Computed values

[HSE06] MoO3-II [P21/m], +4.5% biaxial strain in the (001) plane, other dimensions held: calculated smallest direct gap = 4.549 eV [experimental value: MoO3 (orthorhombic alpha-MoO3, Pnma): smallest direct gap 3.2 eV (nanostructure, diffuse reflectance spectroscopy)]